Simulation summary

lithium hydrogen sulfide (space group No. 40) was studied in r2SCAN+rVV10, where its average volume per atom equals 15.4 Å³/atom. Measurements on it find a volume of 15.90 Å³/atom (diffraction).